First-principles data

LAK predicts that ZrTi3Si4 [Pm] has a density of states within about 0.4 eV of the Fermi level of 0.323 states/eV per atom.
WC predicts that a Si atom occupying a P lattice site in a sheet of Fe2PCl (doped with 11.1% silicon) (remark: doubtful: differences from other cells or methods may come from unequal k-meshes, smearings or other settings) has a net spin moment of the cell of 39.12 μB and a largest spin moment on one atom of 2.071 μB.
DFT-PBEsol gives the (110) surface of TiZrN2 [P4/mmm] (11.0 Å film) a calculated band gap of 0.00 eV.
DFT-r2SCAN gives rhombohedral Ge4TeSe3 [R3m] (remark: doubtful: it relaxed to a cell whose proportions differ from the given one's by over 8%) a formation energy of -0.12 eV/atom.
HSE06@PBE predicts that an ultrathin sheet of monoclinic SnPtS4 [C2/m] (N = 2 layers) has an electron affinity of 4.81 eV.
DFT-r2SCAN gives an As atom occupying a S lattice site in orthorhombic dicopper sulfide [Cmcm] (sublattice concentration 1/8) a substitution energy of 1.17 eV.
HSE03 predicts that a (11-20) film of HgCdSe2 (about 9 Å thick, with S for the outermost Se) has a calculated band gap of 1.74 eV.
Experiment gives MgGeO3 (Pbca) an optical gap of 5.68 eV (polycrystal, 295 K, diffuse reflectance). DFT-PBEsol predicts that ilmenite-type MgGeO3 [R-3] has a calculated smallest direct gap of 4.016 eV.
DFT-PBEsol gives the (010) orthorhombic WMo surface [Cmmm] (9.0 Å thick) a work function of 4.84 eV.
Measurements on Ti (P63/mmc) find a work function of 4.3 eV (typical literature value). PW91 predicts that the (11-20) surface of Ti [P6/mmm] (11.3 Å film) has a work function of 3.75 eV.
In the lab, Nb2O5 (phase not stated) shows an electron affinity of 4.33 eV. LAK predicts that the (010) orthorhombic niobia surface [Pmmn] (19.3 Å thick) has an electron affinity of 4.51 eV.
DFT-PBEsol predicts that triclinic MgCdZn2O4 [P1] has a calculated band gap of 0.66 eV.
r2SCAN+rVV10 gives monoclinic WReS2Te2 [Pm] a density of states within about 0.2 eV of the Fermi level of 0.412 states/eV per atom.
DFT-r2SCAN gives a neutral Ga-on-As antisite (next to 4 Ga) in InGaAsP [Pmm2] (24-atom cell) (remark: doubtful) a net spin moment of the cell of 0.469 μB and a largest spin moment on one atom of 0.059 μB.
DFT-PBEsol gives neutral Zn on the Te site in wurtzite zinc telluride [P63mc] (36 atoms/cell) (remark: doubtful) a net spin moment of the cell of 0.499 μB and a largest spin moment on one atom of 0.070 μB.
PBEsol+D3 predicts that an As atom occupying a S lattice site in rhombohedral Ga2CS [R3m] (sublattice concentration 1/7) has a calculated widest gap near the Fermi level of 1.042 eV and a calculated gap between filled and empty levels of 0.000 eV.
DFT-PBEsol gives the (100) tetragonal PtCuAl4 surface [I422] (9.1 Å thick) a work function of 4.20 eV.
WC predicts that cubic FeNiAl2 [Fm-3m] has a density of states within about 0.4 eV of the Fermi level of 0.564 states/eV per atom, a spin polarisation near the Fermi level of 8.85 % and a largest spin moment on one atom of 0.331 μB.
PET-OMat-S (machine-learned potential) gives orthorhombic Fe3Co [Pmma] a volume of 11.5 Å³/atom.
DFT-PBE gives hexagonal TiSiC2 [P63mc] (remark: doubtful) a static dielectric constant of 23.9.
DFT-PBEsol predicts that a Pt atom occupying a Fe lattice site in tetrataenite (NiFe) (sublattice concentration 1/16) has a density of states within about 0.4 eV of the Fermi level of 0.807 states/eV per atom, a spin polarisation near the Fermi level of -30.87 %, a net spin moment of the cell of 49.35 μB and a largest spin moment on one atom of 2.628 μB.
DFT-PBEsol gives the (100) tetragonal CaPd2Ge2 surface [I4/mmm] (8.5 Å thick) a density of states within about 0.2 eV of the Fermi level of 0.539 states/eV per atom.
DFT-r2SCAN predicts that the (100) surface of Pb2SnSe3 [I4/mmm] (4.3 Å film) has a surface energy of 0.19 J/m2.
DFT-PBE gives tetragonal HfZrGeSiO8 [I-4] a density of 6.685 g/cm³, a mean distance to the nearest neighbour of 1.799 Å, a lattice constant a of 4.831 Å, a mean distance from Zr to its 8 nearest neighbours of 2.228 Å and a mean distance from Hf to its 8 nearest neighbours of 2.202 Å.
DFT-PBE gives the neutral Ga vacancy (site 3 of 6) in monoclinic Ga6P5As [Cm] (36-atom supercell, referenced to the pure elements) a formation energy of 2.78 eV.
revPBE+D3(BJ) gives an ultrathin sheet of trigonal In2SeS [P3m1] (N = 3 layers) (remark: doubtful) an electron affinity of 4.59 eV.
SevenNet-l3i5 (machine-learned potential) gives the (100) orthorhombic Ag2NiSn surface [Pmn21] (4.6 Å thick) a surface energy of 0.77 J/m2.
DFT-PBEsol gives orthorhombic YNiPt4 [Cmmm] a density of states within about 0.4 eV of the Fermi level of 0.805 states/eV per atom and an energy of mixing from YNi5 and YPt5 in the P6/mmm structure of -58.49 meV/atom.
DFT-r2SCAN gives triclinic Pb2AlGa3O8 [P1] (remark: doubtful: it includes the strain energy of another functional's geometry) an energy of mixing from PbGa2O4 and PbAl2O4 in the Ama2 structure of 3.190 meV/atom.
Experiment gives Zr (α (hcp), P63/mmc) a mean surface energy of 1.9 J/m². RPBE gives the (10-10) surface of alpha-Zr [P63/mmc] (8.3 Å film) (remark: doubtful: it includes the strain energy of another functional's geometry) a surface energy of 1.70 J/m2.
DFT-PBEsol gives wurtz-stannite Li2CdGeS4 a static dielectric constant of 7.9.
In experiments on bulk Sc2O3 (Ia-3), the band gap is 5.9 eV (single crystal). DFT-PBEsol gives the (0001) rhombohedral scandium(III) oxide surface [R-3c] (7.1 Å thick) a calculated band gap of 4.77 eV.